Simulation summary

Q: What does r²SCAN give for a neutral Lu vacancy in B2 MgLu (Pm-3m) (32-atom cell, Mg-rich)?
A: The formation energy E_f is 1.54 eV.

Task: estimate the rSCAN result for diamond-cubic germanium(001) surface (Fd-3m) (hydrogen-terminated film, 10.0 Å thick).
Answer: electron affinity (EA) 3.48 eV

Q: What does PBE+D3 give for a two-dimensional crystal of 1T-tin(IV) selenide (2-layer-thick film)?
A: The computed energy band gap is 0.66 eV.
As measured, bulk SnSe2 (P-3m1) has a band gap of 1.31 eV (indirect absorption edge at 5-300 K).

Task: estimate the MS2 result for neutral interstitial lithium (Li_i) in rhombohedral lithium hexafluorophosphate (R-3) (+3% biaxial strain in the (0001) plane of the ordered structure, 32-atom supercell, referenced to the pure elements) (remark: doubtful: it includes the strain energy of another functional's geometry).
Answer: formation energy E_f 0.33 eV

Task: estimate the r²SCAN result for hexagonal RuPt(11-20) surface (P-6m2) (6.8 Å thick film).
Answer: γ_surf 2.47 J/m^2

Task: estimate the GGA-PBE result for a boron atom occupying a silicon lattice site (B_Si) in orthorhombic GeSiO4 (Cmmm) (1 out of 4).
Answer: lattice parameter a 6.176 Å, b 6.288 Å, lattice parameter c 2.799 Å, mean distance between the dopant and its 6 nearest neighbours 2.000 Å and per-atom volume change ΔV/V_0 2.140 %

Task: estimate the GGA-PBEsol result for orthorhombic CoAg2Cu(100) surface (Ama2) (8.6 Å thick film).
Answer: magnetic moment per atom 0.41 μB per atom

Q: What does GGA-PBE give for monoclinic WTi3C4 (C2/m)?
A: The DOS near E_F (about ±0.4 eV) is 0.276 states/eV per atom.

Q: What does GGA-PBE give for hexagonal hafnium monosilicide (P63/mmc)?
A: The formation energy per atom is -0.44 eV/atom.
Measurements on HfSi (Pnma) find a formation enthalpy of -142.26 kJ/mol.

Q: What does GGA-PBEsol give for SnPb3C2Ge2 (R3m)?
A: The DOS near E_F (about ±0.4 eV) is 0.446 states/eV per atom.

Task: estimate the HSE06@PBE result for a neutral oxygen monovacancy (V_O) (4-fold site) in monoclinic lanthanum(III) oxide (C2/m) (-2.4% biaxial strain in the (10-10) plane, 30-atom supercell).
Answer: computed max. energy gap near E_F 4.154 eV and computed occupied-unoccupied gap 0.918 eV
Experiment gives undoped La2O3 (P-3m1) a band gap of 5.5 eV.

Task: estimate the LDA (VWN) result for tetragonal CoNi(110) surface (P4/mmm) (3.5 Å thick film) (remark: doubtful: it includes the strain energy of another functional's geometry).
Answer: γ_surf 3.00 J/m^2

Task: estimate the GGA-PBEsol result for neutral antisite sulfur on the phosphorus sublattice (S_P) in tetragonal YPbPS (P4/mmm) (32-atom cell, μ_i = μ_i(pure element)).
Answer: formation energy E_f -1.09 eV

Task: estimate the GGA-PBEsol result for a lead atom occupying a gallium lattice site (Pb_Ga) (next to 1 As and 3 Sb) in trigonal Ga2AlAs2Sb (P3m1) (1 out of 8).
Answer: computed occupied-unoccupied gap 0.000 eV

Task: estimate the MACE-MPA-0 (machine-learned potential) result for BaSrTi2Te6 (P-6m2) (remark: doubtful: the cell and its end members may not have kept one structure).
Answer: BaTiTe3–SrTiTe3 mixing energy (P63/mmc endmembers as reference) 2.465 meV/atom

Q: What does GGA-PBE give for a (100)-oriented film of LaGaAl (~13 Å thick, indexed on the ordered crystal's axes, outermost Al replaced by Sn)?
A: The average nearest-neighbor distance ⟨d_NN⟩ is 2.874 Å, the thickness d from the bottommost to the topmost atom is 11.51 Å and the nearest-neighbour distance from a substitution site to the rest of the slab is 2.779 Å.

Task: estimate the PBEsol+D3 result for rhombohedral Sn2SeS3 (R-3m).
Answer: computed max. energy gap near E_F 0.682 eV and computed occupied-unoccupied gap 0.682 eV

Q: What does GGA-PBEsol give for orthorhombic HfTi3CN (Amm2)?
A: The lattice parameter a is 3.118 Å, the b is 6.984 Å and the lattice parameter c is 7.279 Å.

Task: estimate the rigid-ion Morse (force field) result for rhombohedral TiSn3O8 (R-3).
Answer: volume per atom 10.8 Å3/atom

Q: What does r²SCAN give for a neutral oxygen monovacancy (V_O) (site 4 of 8) in triclinic silicon dioxide (P1) (O-rich environment, 24 atoms per supercell) (remark: doubtful: it includes the strain energy of another functional's geometry)?
A: The formation energy E_f is 6.03 eV.

Task: estimate the PET-OMat-S (machine-learned potential) result for the (110) surface of MgHg2 (I4/mmm) (13.8 Å film).
Answer: γ_surf 0.25 J/m^2

Q: What does optB88-vdW give for eta-AuSn4(010) surface (Ccce) (11.8 Å thick film)?
A: The work function Φ is 4.23 eV.

Task: estimate the GGA-PBE result for Mg substituting for In in CoCuInSb (Pmn21) (1 in 8).
Answer: substitution energy E_sub 0.01 eV

Q: What does GGA-PBE give for rock-salt YSb (Fm-3m)?
A: The DOS near E_F (about ±0.2 eV) is 0.146 states/eV per atom.

Task: estimate the GGA-PBEsol result for antiperovskite trisodium oxybromide.
Answer: low-frequency dielectric constant 9.6

Q: What does GGA-PBE give for a neutral silicon monovacancy (V_Si) (site 2 of 2) in monoclinic GeSi3O8 (C2) (24-atom supercell)?
A: The total spin moment m_s of the cell is 4 μB and the maximum site-projected spin moment is 0.724 μB.

Task: estimate the GGA-PBE result for a neutral Ge vacancy (site 1 of 5) in Ge5Si7 (P3m1) (36-atom cell, Si-rich) (remark: doubtful: it includes the strain energy of another functional's geometry).
Answer: formation energy E_f 2.12 eV

Task: estimate the GGA-PBEsol result for the (010) surface of NiSi (Pmmn) (13.1 Å film).
Answer: average nearest-neighbor distance ⟨d_NN⟩ 2.313 Å, slab thickness between the outermost nuclei 11.39 Å and smallest interatomic separation 2.255 Å

Q: What does r2SCAN+rVV10 give for neutral interstitial nitrogen (N_i) in Th3P4-type trihafnium tetranitride (28-atom supercell)?
A: The total spin moment m_s of the cell is 1 μB and the maximum site-projected spin moment is 0.244 μB.

Q: What does MACE-MPA-0 (machine-learned potential) give for trigonal Si3C2Ge (P3m1)?
A: The lowest optical-branch frequency at the BZ center (negative for an imaginary mode) is 98.33 cm⁻¹.

Q: What does GGA-PBEsol give for a neutral silver monovacancy (V_Ag) (next to 8 Ag, 2 Al and 2 Cu) in monoclinic Ag7Cu6Al (Pm) (28-atom supercell)?
A: The average outward displacement of the defect's nearest neighbors is -0.053 Å and the displacement d_max of the most displaced host atom is 0.200 Å.

Q: What does GGA-PBE give for the (101) surface of SrFe2As2 (I4/mmm) (7.5 Å film)?
A: The DOS near E_F (about ±0.2 eV) is 0.792 states/eV per atom, the spin polarisation of the electronic states near the Fermi level is -13.32 % and the maximum site-projected spin moment is 2.044 μB.